First-principles data

InScO3 (space group R3c) | revPBE (remark: doubtful: it includes the strain energy of another functional's geometry) | formation enthalpy -2.35 eV atom⁻¹
TiPtSi2, (010) film, about 9 Å thick (on the ordered crystal's own axes), with Ge for the outermost Si | r²SCAN | vacuum work function 4.67 eV
diarsenic triselenide (space group C2/m) | PBE+D3(BJ) | calculated minimum direct band gap 0.614 eV; vs measured: As2Se3 (phase not stated): smallest direct gap = 2.2 eV (single crystal, optical absorption and photoconduction)
ThAl3 (space group P63/mmc), neutral Th-on-Al antisite, 24-atom cell, Th-rich | r²SCAN | formation enthalpy 1.64 eV
HfZrTaSe6 (space group Cm), two-dimensional (2D) nanosheet, N = 2 layers | PBE+D3(BJ) | average nearest-neighbor distance 2.631 angstrom | separation of the outermost nuclei along the surface normal 9.379 angstrom | mean layer spacing 6.090 angstrom
PbSiO3 (space group Pm-3m) | PBE+D3 | calculated band gap Eg 1.23 eV
MoFeGa (space group I4mm), (100) surface, 7.1 Å film | LDA (remark: doubtful) | vacuum work function 4.33 eV
Rb2MnS2 (space group Ibam), Bi substituting for Mn, 1 in 6 | HSE (remark: not the ground state) | calculated largest gap near EF 1.275 eV | calculated highest occupied to lowest unoccupied eigenvalue gap 1.275 eV | net μ_spin per cell 26 μB | maximum local spin moment 4.315 μB
dinickel silicide (space group Fm-3m) | GGA-PBEsol (remark: doubtful: it includes the strain energy of another functional's geometry) | formation enthalpy -0.42 eV atom⁻¹; vs measured: Ni2Si (δ, orthorhombic, Pnma): formation enthalpy = -33.6 kcal/mol
ordered Hf0.5Zr0.5O2 (space group Cmmm) | revPBE | calculated band gap Eg 3.67 eV
ilmenite-type lithium metaarsenate, substitutional P impurity at the O site (PO), substitution level 1/24 | HSE06@PBE (remark: doubtful: the cells may differ in a second way, such as a distortion that only some of them made, so their differences needn't come from the stated change) | calculated largest gap near EF 2.276 eV | calculated highest occupied to lowest unoccupied eigenvalue gap 2.276 eV
dipotassium pentafluoroaluminate (space group P4/mmm) | PET-MAD-S 1.6 (machine-learned potential) | atomic volume 16.0 Å³/atom; vs measured: volume = 16.45 Å³/atom (diffraction)
ferroelectric LiTaO3 (space group R3c), (11-20) surface, 5.2 Å film | LDA (remark: doubtful: it includes the strain energy of another functional's geometry) | specific surface energy 1.51 J/m²
InPb4Te5 (space group I4/mmm), (100) surface, 9.0 Å thick film | GGA-PBE | D(E) averaged from about 0.2 eV below to about 0.2 eV above EF 0.118 states/eV per atom
NaSbTe2 (space group P3m1), (11-20) surface, 7.8 Å film | r²SCAN (remark: doubtful: the cells may differ in a second way, such as a distortion that only some of them made, so their differences needn't come from the stated change) | electron affinity (EA) 4.10 eV
4H-carborundum (space group P63mc), (10-10) surface, 5.4 Å layer with hydrogen surface passivation | GGA-PBE | electron affinity (EA) 1.94 eV
ordered Zr0.25Ti0.75O2 (space group P2), neutral Ti vacancy (VTi) (site 1 of 3), 24-atom simulation cell | HSEsol | calculated highest occupied to lowest unoccupied eigenvalue gap 1.633 eV | net μ_spin per cell 4 μB | maximum local spin moment 0.799 μB
Zn4HfSnO8 (space group F-43m) | GGA-PBE (remark: doubtful: it includes the strain energy of another functional's geometry) | enthalpy of mixing ΔH_mix from the Fd-3m end members Zn2SnO4 and Zn2HfO4 -1.719 meV/atom
4H-stannic sulfide, substitutional As impurity at the S site (AsS) (site 1 of 2), substitution level 1/16 | HSEsol | calculated largest gap near EF 0.428 eV | calculated highest occupied to lowest unoccupied eigenvalue gap 0.000 eV | net μ_spin per cell 1 μB | maximum local spin moment 0.279 μB; vs measured: undoped SnS2 (4-layer polytype, P63mc): band gap = 2.22 eV (optical absorption)
MoPt (space group Pmma) | r²SCAN | D(E) averaged from about 0.4 eV below to about 0.4 eV above EF 0.620 states/eV per atom
C40 NbSi2 (space group P6222) | rev-vdW-DF2 | D(E) averaged from about 0.4 eV below to about 0.4 eV above EF 0.319 states/eV per atom
BiSbSe2Te (space group R3m), two-dimensional (2D) nanosheet, N = 2 layers | r2SCAN+D3(BJ) | electron affinity (EA) 4.70 eV
H2FeSO5 (space group C2/c), substitutional N impurity at the O site (NO) (4-fold site), substitution level 1/20 | LDA | net μ_spin per cell 12.99 μB | maximum local spin moment 3.574 μB
NbWTe4 (space group P-6m2), neutral W-on-Nb antisite (WNb), 24-atom simulation cell | GGA-PBEsol (remark: doubtful) | D(E) averaged from about 0.4 eV below to about 0.4 eV above EF 0.361 states/eV per atom
WMoO6 (space group Pm) | HSE06@PBE | calculated minimum direct band gap 3.900 eV
wurtzite indium mononitride, (11-20) surface, 5.4 Å thick film | r²SCAN | calculated band gap Eg 0.56 eV; vs measured: bulk InN (wurtzite, P63mc): band gap = 0.7 eV (298 K, approximate)
GaPO4 (space group C2221), (110) surface, 4.8 Å film | HSE06@PBE | calculated minimum direct band gap 6.483 eV; vs measured: bulk GaPO4 (P3121): band gap = 7.1 eV
Sr, (10-10) film, about 7 Å thick, with Ba for the outermost Sr | GGA-PBEsol | calculated band gap Eg 0.00 eV
InSe (space group R3m), sheet, 2 layers | revPBE+D3(BJ) | calculated band gap Eg 1.14 eV; vs measured: InSe (R3m): band gap = 1.39 eV (nanostructure, 7 layers, 300 K, Photoluminescence)
Fe2Co5 (space group C2/m), (100) surface, 8.1 Å film | GGA-PBE | vacuum work function 4.44 eV
SnSi2 (space group I4/mmm), (110) surface, 7.1 Å film | vdW-DF-cx | vacuum work function 3.84 eV
CdI2-type nickel(IV) oxide, two-dimensional (2D) nanosheet, N = 3 layers | PBE+D3(BJ) | valence band maximum below the vacuum level 7.99 eV